Calculated properties

When VWCS (R3m, no. 160) is calculated with PBEsol, the electronic density of states near the Fermi level (within about 0.2 eV) is 0.746 states/eV per atom, the Fermi velocity averaged over the Fermi surface is 3.776 10⁵ m/s, the VRH shear modulus G is 89.23 GPa, the VRH-averaged elastic modulus E is 235.2 GPa, the elastic constant C11 is 347.6 GPa and the elastic constant C12 is 90.66 GPa. We ran PBEsol on NiAs-type PtSn and found that its elastic constant C13 is 95.97 GPa, its elastic constant C33 is 306.6 GPa, its elastic constant C44 is 64.51 GPa, its Poisson's ratio from the Hill-averaged bulk and shear moduli is 0.354, its polycrystalline longitudinal elastic wave velocity vl is 4.027 km s⁻¹ and its transverse wave speed cT in a polycrystalline solid is 1.915 km s⁻¹. We ran PBEsol on rock-salt LaTe (Fm-3m) and found that its volume per atom is 32.6 Å^3/atom. Experimentally, LaTe (Fm-3m) has a volume of 33.22 Å³/atom (diffraction). When CaAl2Ga2 (P-3m1, no. 164) is calculated with PBEsol, the volume per atom is 21.9 Å^3/atom. When CaAl2Ga2 (I4/mmm) is measured, the volume is 20.16 Å³/atom (diffraction).